First-principles data

Crystal & Symmetry & Theory & Calculated band gap E$_g$ [eV] & measured \\
\hline
Li$_8$Sb$_2$O$_{10}$ & No. 2 & HSE06 & 4.20 & - \\
Mg$_2$CaN$_2$ & No. 164 & DD-r²SCANH & 4.01 & band gap = 3.2 eV (trigonal P-3m1, powder, 300 K, diffuse reflectance) \\
CsBaBr3 & R3c & HSEsol & 5.66 & - \\
Ga$_3$Ir$_3$Nb$_3$Li & No. 44 & r2SCAN & 0.00 & - \\
Pt$_4$Ni$_3$Co & No. 123 & r2SCAN & 0.00 & - \\
MnRe2O8 & P-3m1 & r2SCAN & 2.20 & - \\
YCuSe2 & P3m1 & r2SCAN & 1.36 & - \\
Se4S4 & P2/c & G0W0 with spin-orbit coupling & 2.88 & - \\
CI$_6$Cl$_3$ & No. 8 & HSE06 & 1.88 & - \\
BiPb$_2$Eu$_3$Li$_3$ & No. 187 & r2SCAN & 0.00 & - \\
ZrIrBi & F-43m & r²SCAN+rVV10 & 0.63 & - \\
CdAu2O2 & I41/amd & HSE06 & 0.90 & - \\
YBiTeS2 & R3m & HSE06 & 1.78 & - \\
MgAl2Te4 & I-4 & HSE06 with spin-orbit coupling & 2.65 & - \\
Sr$_2$SiSe$_4$ & No. 40 & DD-RSH-CAM with spin-orbit coupling & 4.02 & - \\
antifluorite Li$_2$Te & - & G0W0 with spin-orbit coupling & 3.93 & - \\
In$_3$Mg$_2$Br$_{11}$ & No. 166 & r2SCAN & 2.34 & - \\
VNa$_3$O$_4$ & No. 215 & HSE06 & 5.61 & - \\
B19 CdMg & - & r²SCANh & 0.00 & - \\
Hg$_3$S$_2$F$_2$ & No. 199 & G0W0 with spin-orbit coupling & 3.42 & - \\
ZnLi$_2$GeO$_4$ & No. 7 & an optimally tuned hybrid with spin-orbit coupling & 6.48 & - \\
IrTeBr & No. 164 & HSE06 & 1.56 & - \\
BiLaBa$_2$O$_6$ & No. 148 & r²SCANh & 3.66 & BiLaBa2O6 (monoclinic double perovskite, C2/m): optical gap = 1.77 eV (powder, diffuse reflectance) \\
CaBi2 & Cmmm & r2SCAN & 0.00 & CaBi2 (Cmcm): band gap = 0 eV (a metal, no gap) \\